VNbO₄ [Cmmm]; optB88-vdW; net magnetic moment 0.30 μB per atom
Mg₂SiSe₆S, two-dimensional (2D) nanosheet; PBE (remark: doubtful); ionization potential 6.01 eV
Ag₂CdTiO₄ [P-3m1]; MACE-MPA-0 (machine-learned potential); formation energy -1.30 eV per atom
W2Se3S, sheet, +3% uniaxial strain along a shortest lattice vector; PBEsol; ionization potential 5.33 eV
In3GaP4 [P-43m]; PBE; Poisson's ratio (Hill average) 0.267; Vickers hardness (empirical estimate) 5.261 GPa; longitudinal speed of sound in a polycrystal 4.946 km/s; transverse speed of sound in a polycrystal 2.790 km/s; elastic Debye temperature 316.2 K
SnMoS₄, two-dimensional (2D) nanosheet, -1% biaxial strain in its plane; CHGNet 0.3.0 (machine-learned potential); energy relative to the unstrained cell 1.902 meV/atom; mean in-plane stress, positive in tension -0.914 N/m
WMoS₄, two-dimensional (2D) nanosheet, +1% biaxial strain in its plane; HSE06@PBE; electron affinity 3.89 eV
Mn₂NF [R-3m], on the lattice of Fe2NF; PBEsol; mean distance to the nearest neighbour 1.879 Å; mean distance from the Mn site to its 4 nearest neighbours 1.907 Å
SrCaF₄ [R-3m]; PBEsol; volume 14.6 Å³ per atom
BaPbPBr [Pmm2]; r²SCAN; formation energy -0.97 eV per atom
MoFeCo₂P₂ [P-62m]; SevenNet-0 (machine-learned potential); elastic constant C44 59.71 GPa; Poisson's ratio (Hill average) 0.386; longitudinal speed of sound in a polycrystal 5.514 km/s; transverse speed of sound in a polycrystal 2.377 km/s; elastic Debye temperature 352.9 K
vacancy-ordered double perovskite Cs₂PbCl₆ [Fm-3m]; PBE0@PBE; calculated smallest direct gap 3.281 eV
gamma-Li₃VO₄; r²SCAN; volume 10.7 Å³ per atom [experiment: Li3VO4 (Pmn21): volume = 10.65 Å³/atom (diffraction)]
CdBeSSe [Pmm2]; r²SCAN; static dielectric constant 9.3
CoNi₂O₃ [P-3m1]; PBE; density 6.561 g/cm³; mean distance to the nearest neighbour 2.112 Å; lattice constant a 2.974 Å; lattice constant c 7.413 Å; mean distance from the Co site to its 6 nearest neighbours 2.130 Å
TaWN₂ [Imm2]; PBE; longest distance from Ta to its first shell of neighbours 2.223 Å
TiTaSiGe [Pmmm], -1% biaxial strain in the (001) plane; PET-OMat-S (machine-learned potential); energy relative to the unstrained cell 1.610 meV/atom; mean in-plane stress, positive in tension -1.643 GPa
MoReTe4, sheet; PBE; density of states within about 0.2 eV of the Fermi level 0.371 states/eV per atom
Mo₃Ti₄N₇ [C2/m]; PBEsol; density 7.173 g/cm³; mean distance to the nearest neighbour 2.076 Å; lattice constant a 10.01 Å; lattice constant b 2.950 Å; lattice constant c 9.078 Å; β of the conventional cell 94.07 °
Al₂ScN₃ [P3m1]; PBEsol; hole mass (harmonic mean over directions) 1.895 m_e
CuBr-IV, +2.25% biaxial strain in the (001) plane, other dimensions held; HSE06 (remark: doubtful: a control may not isolate what it is meant to, or may not be quite as described); calculated smallest direct gap 2.460 eV [experiment: unstrained CuBr (cubic, F-43m): band gap = 2.94 eV (293 K)]
EuCdZnP₂ [P3m1], -3% biaxial strain in the (11-20) plane; PW91; net magnetic moment 1.40 μB per atom
HfZr₂Nb₂O₁₀ [R-3m], -2% biaxial strain in the (0001) plane; SevenNet-0 (machine-learned potential); volume 10.8 Å³ per atom
MnFeCo₆ [P4/mmm]; PBE (remark: doubtful: it includes the strain energy of another functional's geometry); formation energy 0.06 eV per atom
Co4HfZrSi4 [Cmmm]; PBEsol; formation energy -0.87 eV per atom
MnFePdNi₅ [Amm2], +3% biaxial strain in the (001) plane; PBE; density of states within about 0.2 eV of the Fermi level 0.736 states/eV per atom; spin polarisation near the Fermi level -48.30 %; largest spin moment on one atom 3.497 μB; energy relative to the unstrained cell 13.72 meV/atom; mean in-plane stress, positive in tension 5.698 GPa
Y3NiAlS7 [P63], spins alternating (0001) planes; LDA (remark: doubtful: it includes the strain energy of another functional's geometry); energy relative to the ferromagnetic start -72.27 meV per Ni atom
rock-salt HfN; WC; density of states within about 0.2 eV of the Fermi level 0.301 states/eV per atom; mean Fermi velocity 10.97 10⁵ m/s
InBSb₂ [P-4m2], +1% biaxial strain in the (100) plane; PBE+D4; volume 26.2 Å³ per atom
Mg₂HfZrO₆ [P4/mmm]; PBEsol; formation energy -2.59 eV per atom
CsCl-type MgY; LDA; density of states within about 0.2 eV of the Fermi level 1.289 states/eV per atom; mean Fermi velocity 2.794 10⁵ m/s; Drude plasma energy (mean over directions) 3.732 eV; resistivity times mean free path, ρλ (mean over directions) 11.31 10⁻¹⁶ Ω m²
Os₂Ge₃ [P-4c2]; LDA; volume 15.1 Å³ per atom [experiment: volume = 15.02 Å³/atom (diffraction)]